compound, symmetry, method, result, expt.
Na3LiSr2O4, Cm, SevenNet-0 (machine-learned potential), formation energy -1.9 eV/atom, -
TaCo3, Fmmm, DFT-r2SCAN, volume 12 Å³/atom, TaCo3 (Pm-3m): volume 12.36 Å³/atom (diffraction)
chalcopyrite MgSiP₂, -, DFT-PBEsol, volume 21 Å³/atom, volume 20.65 Å³/atom (diffraction)
TlGa2Al3As6, P3m1, GFN1-xTB (tight binding), elastic constant C44 13.00 GPa; Poisson's ratio (Hill average) 0.334; longitudinal speed of sound in a polycrystal 4.009 km/s; transverse speed of sound in a polycrystal 2.001 km/s; elastic Debye temperature 230.5 K, -